Formula & Space group & Case & Method & Remark & net spin moment [Bohr magnetons per atom] & experimental value \\
\hline
monoclinic Ni$_{5}$Co$_{2}$Fe$_{5}$ & C2/m, No. 12 & strained +3.38% in shear between [010] and [001] & DFT (r2SCAN) & - & 1.79 & - \\
VSn2PtSe8 & P3m1 & +1.6% uniaxial strain along [0001], other dimensions held & DFT (PBEsol) & - & 0.10 & - \\
tetragonal CuZn$_{3}$Co$_{4}$V$_{4}$ & I4mm, No. 107 & keeping the V$_{4}$Ru$_{4}$Zn$_{3}$Cu lattice & DFT (PBEsol) & - & 0.07 & - \\
orthorhombic Ni$_{4}$Co$_{2}$FeMn & Pmm2, No. 25 & -4.5% (001) biaxial strain & DFT (r2SCAN) & - & 1.58 & - \\
rhombohedral V$_{2}$PtGe$_{4}$ & R$\bar{3}$m, No. 166 & keeping the PtNi$_{2}$Ge$_{4}$ lattice & HISS & - & 0.64 & - \\
orthorhombic Ga$_{4}$Ni$_{2}$LuEr & Amm2, No. 38 & - & HSE12 & - & 0.40 & - \\
orthorhombic perovskite RuSrO$_{3}$ & - & - & DFT (r2SCAN) & - & 0.40 & saturation moment per atom 0.32 μB (GdFeO3-type orthorhombic perovskite, approximate) \\
FeB-type MnB & Pnma, No. 62 & - & DFT-LDA & - & 0.78 & saturation moment per atom 0.9182 μB (powder, magnetometry) \\
trigonal Mn$_{6}$CN$_{2}$ & P$\bar{3}$1m, No. 162 & at 5 GPa & DFT (r2SCAN) & - & 1.63 & - \\
BaVMnP2 & I-4m2 & - & DFT (PBEsol) & doubtful & 0.27 & - \\
hexagonal In$_{3}$Mn$_{2}$Y$_{3}$ & P$\bar{6}$2m, No. 189 & - & HISS & - & 1.13 & - \\
FeCoAs & P-62m & - & PBEsol+SOC & - & 0.72 & - \\
orthorhombic Ti$_{2}$MoNbO$_{8}$ & C222, No. 21 & -4.5% (001) biaxial strain & MS2 & - & 0.24 & - \\
monoclinic CoCaS$_{2}$O$_{8}$ & C2/m, No. 12 & - & hybrid DFT (HSE06) & - & 0.25 & - \\
RuFeCoGa & P-42m & - & hybrid DFT (HSE06) & - & 1.28 & - \\
monoclinic Ag$_{5}$V & P2/m, No. 10 & at 1.5 GPa & DFT (PBEsol) & - & 0.00 & - \\
tetragonal TaFeBa$_{2}$O$_{6}$ & P4/mmm, No. 123 & (001)-plane biaxial strain: +1.6%, cell clamped out of plane & hybrid DFT (HSE06) & not the ground state & 0.50 & - \\
RuPd2Au6 & Immm & - & DFT (PBEsol) & doubtful & 0.23 & - \\
BaFeRhO6 & P312 & - & BLYP & doubtful & 0.11 & - \\
tetragonal In$_{2}$FeS$_{4}$ & I$\bar{4}$, No. 82 & - & vdW-DF2 & - & 0.57 & - \\
trigonal VCrRbCl$_{6}$ & P$\bar{3}$1c, No. 163 & +1.5% (0001) biaxial strain & r2SCANh & - & 0.67 & - \\
tetragonal InZn$_{2}$Gd$_{2}$ & P4/mbm, No. 127 & keeping the Gd$_{2}$Cu$_{2}$In lattice & HSE12s & - & 3.07 & - \\
tetragonal ordered Zr$_{2.5}$Ti$_{1.5}$CoAg$_{3}$ & I4mm, No. 107 & at 10 GPa & DFT (r2SCAN) & - & 0.31 & - \\
tetragonal Al$_{2}$Co$_{3}$ & P4/mmm, No. 123 & +1.5% (001) biaxial strain & rSCAN & - & 0.53 & - \\